DFT results

Task: estimate the PET-OMat-S (machine-learned potential) result for LaMg4Ba (F-43m).
Answer: lowest q = 0 optical phonon frequency ν_opt (minus sign if imaginary) 24.24 cm⁻¹

Task: estimate the rev-vdW-DF2 result for Ge2Bi2Se5 (R3m).
Answer: average volume per atom 27.6 Å³/atom

Q: What does vdW-DF2 give for SnZnCu2SeTe3 (Cm)?
A: The mean density of states in a window of roughly ±0.2 eV centred on E_F is 0.218 states/eV per atom.

Q: What does HISS give for AlIn6GaN8 (P3m1) (on the lattice of ScIn6GaN8)?
A: The calculated direct band gap is 1.659 eV.

Q: What does vdW-DF2 give for ZnNa2OTe (P4/mmm)?
A: The bulk elastic modulus is 37 GPa.

Q: What does TPSSh give for AlInPAs (R3m) (under 1 GPa)?
A: The calculated direct band gap is 2.043 eV.

Task: estimate the vdW-DF3-opt2 result for ZrTaSeTe3 (P3m1).
Answer: mean density of states in a window of roughly ±0.2 eV centred on E_F 0.530 states/eV per atom

Q: What does DFT (r2SCAN) give for SnPb2S2Te (P-3m1) (under 6 GPa)?
A: The unit cell dimension a is 4.189 Å, the lattice parameter c is 10.20 Å, the calculated density is 7.763 g/cm³, the average nearest-neighbor distance ⟨d_NN⟩ is 2.915 Å, the minimum first-shell coordination distance d_min of Sn is 2.849 Å and the longest Sn–neighbour distance in the first coordination sphere is 2.849 Å.

Task: estimate the rVV10 result for Nb3Se2Te4 (P3m1) (under 4 GPa) (remark: without LO-TO splitting).
Answer: maximum zone-center phonon frequency (no LO-TO splitting) 279 cm⁻¹

Q: What does DFT (r2SCAN) give for LuTiSi (P4/nmm)?
A: The (ρλ)_c is 34.10 10⁻¹⁶ Ω m².

Q: What does PBEsol+DMFT give for MoNbVP3 (R3) ((0001) plane strained biaxially by -0.8%)?
A: The maximum PM-phase persistent d-shell moment is 0.196 μB, the max. instantaneous d moment is 1.850 μB and the quasiparticle mass enhancement factor m*/m_b is 1.174.

Task: estimate the hybrid DFT (HSE06) result for AgPdO2 (Pmmm) ((001) plane strained biaxially by +1%).
Answer: lowest q = 0 optical phonon frequency ν_opt (minus sign if imaginary) 123.7 cm⁻¹

Q: What does hybrid DFT (HSE06) give for Zn5Mg3S5Te3 (P3m1)?
A: The calculated direct band gap is 1.363 eV.

Q: What does DFT-LDA give for Ag2Te2S (C2/m)?
A: The mean density of states in a window of roughly ±0.2 eV centred on E_F is 0.437 states/eV per atom.

Q: What does DFT (PBEsol) give for ScY3C2S2 (P3m1)?
A: The bulk elastic modulus is 117 GPa.

Q: What does PBEsol+DMFT give for Pd3TiSc2 (Cmmm)?
A: The maximum PM-phase persistent d-shell moment is 0.293 μB, the max. instantaneous d moment is 1.648 μB and the quasiparticle mass enhancement factor m*/m_b is 1.129.

Task: estimate the DFT-LDA result for YScAlN3 (P3m1) (remark: doubtful: the gap is so narrow that the bands may be inverted).
Answer: hole eff. mass (directional harmonic avg.) 0.421 m₀

Task: estimate the PET-OMat-S (machine-learned potential) result for FeB-type LaSi (Pnma).
Answer: average volume per atom 25.6 Å³/atom
As measured, LaSi (Pnma) has a volume of 25.16 Å³/atom (diffraction).

Q: What does LAK give for CaYIrRh3 (R3m) (+1.2% shear strain between [0001] and [1-100])?
A: The mean density of states in a window of roughly ±0.2 eV centred on E_F is 0.777 states/eV per atom.

Task: estimate the SOGGA result for Al3Co4Ti (I4/mmm).
Answer: total magnetic moment per atom 0.11 μB per atom

Task: estimate the PET-OMat-S (machine-learned potential) result for PbCdSn2Se4 (C2/m).
Answer: average volume per atom 27.5 Å³/atom

Task: estimate the AM05 result for chalcopyrite AgAlS2 (I-42d).
Answer: average volume per atom 20.8 Å³/atom
Measurements on AgAlS2 (I-42d) find a volume of 20.80 Å³/atom (diffraction).

Q: What does revTPSS give for L12 ZrPt3 (Pm-3m)?
A: The E_f is -1.04 eV/atom.
In experiments on ZrPt3 (P63/mmc), the formation enthalpy is -552 kJ/mol (298 K).

Task: estimate the DFT-LDA result for In2GeF4 (I4/mmm).
Answer: average electron effective mass 0.31 m₀